When Ir₂Pd₂CoNi₃Si₄ (Fmm2, No. 42) (C2 ordering) is calculated with SevenNet-0 (machine-learned potential), the atomic volume is 12.6 Å³/atom. We ran MN15-L on stannic sulfide (SnS₂) (Fd3̄m, No. 227) (P = 3 GPa) and found that its calculated energy band gap is 1.86 eV. In experiments on SnS2 (P-3m1) at ambient pressure, the band gap is 2.2 eV (298 K, direct). When FeRh2Ga3 (P4/mmm) is calculated with optB86b-vdW, the atomic volume is 13.0 Å³/atom. When Hf₅In₃ (Cmmm, No. 65) is calculated with GGA-PBEsol, the unit-cell parameter a is 8.648 Å, the length of lattice vector b is 8.912 Å, the c-axis length is 4.365 Å, the D_calc is 12.21 g/cm³ and the mean nearest-neighbour distance is 3.049 Å. When GST-124 (GeSb₂Te₄) (R3̄m, No. 166) ((0001) biaxial strain, ε = +4.5%) is calculated with r²SCAN, the unit-cell parameter a is 4.487 Å, the c-axis length is 36.82 Å, the D_calc is 6.412 g/cm³, the mean nearest-neighbour distance is 3.043 Å, the min. Sb–1NN distance is 3.074 Å and the first-shell Sb bond distance (max.) is 3.160 Å. When unstrained GeSb2Te4 (R-3m) is measured, a = 4.25, c = 41 Å (selected-area electron diffraction). When unstrained GeSb2Te4 (stable, layered, R-3m) is measured, the density is 6.467 g/cm³ (calculated from lattice parameters). When Sc4PAsBi2 (P2/m) is calculated with r2SCAN+rVV10, the calculated energy band gap is 0.00 eV. When Sr2CuO3 (Immm) (-1.5% biaxial strain in the (100) plane) is calculated with r²SCAN, the electronic DOS in a window of about ±0.2 eV centered on the Fermi energy is 0.113 states/eV per atom, the energy relative to the unstrained structure is 6.008 meV/atom and the average of the two in-plane principal stresses (tension taken as positive) is -4.312 GPa. When TiCu5 (F-43m) is calculated with EAM (force field), the atomic volume is 13.1 Å³/atom. We ran r²SCAN on BeTl₂PbTe₄ (Fmm2, No. 42) (same cell size and shape as BeTl₂GeTe₄) and found that its mean nearest-neighbour distance is 2.771 Å and its ⟨d⟩ from the Pb site to its 4 NNs is 2.877 Å. When ordered CdSe₀.₅S₀.₂₅Te₀.₂₅ (I4̄2m, No. 121) is calculated with PET-OMat-S (machine-learned potential), the Voigt–Reuss–Hill shear modulus is 14.91 GPa, the Hill-averaged Young's modulus is 40.20 GPa, the elastic tensor component C11 is 55.80 GPa, the elastic tensor component C12 is 38.50 GPa, the elastic tensor component C13 is 38.41 GPa and the elastic tensor component C33 is 55.19 GPa. When krypton (Kr) (Fm3̄m, No. 225) (P = 4.5 GPa) is calculated with r2SCAN+D3(BJ) (remark: doubtful), the hole effective mass m_h* harmonically averaged over directions is 1.111 m_0. We ran GGA-PBEsol on rokühnite (H₄FeO₂Cl₂) (under uniaxial strain of -1.5% in the [001] direction) and found that its net magnetic moment μ is 0.44 μB/atom. Experimentally, unstrained H4FeO2Cl2 (C2/m) has a saturation moment per atom of 0.4722 μB (in a saturating field, 4 K, static-field magnetization). When Ni₆CuAgAl₄ (I4/mmm, No. 139) is calculated with BEEF-vdW, the electronic DOS in a window of about ±0.4 eV centered on the Fermi energy is 0.491 states/eV per atom. We ran HSE on ditantalum pentoxide (Ta₂O₅) (C2/m, No. 12) and found that its calculated direct gap E_g,dir is 4.890 eV and its 50th-percentile optical transition energy is 9.637 eV. Experiment gives Ta2O5 (Amm2) a band gap of 4.0 eV (powder, diffuse reflectance). When Zr₂Ti₃Ge₄ (P2₁/c, No. 14) is calculated with PET-OMat-S (machine-learned potential), the formation energy from the elements is -0.83 eV atom⁻¹. We ran LDA on CoSn (Pm-3m) (on the lattice of CoAl) and found that its calculated energy band gap is 0.00 eV. In the lab, unstrained CoSn (P6/mmm) shows a band gap of 0 eV (metallic, no gap).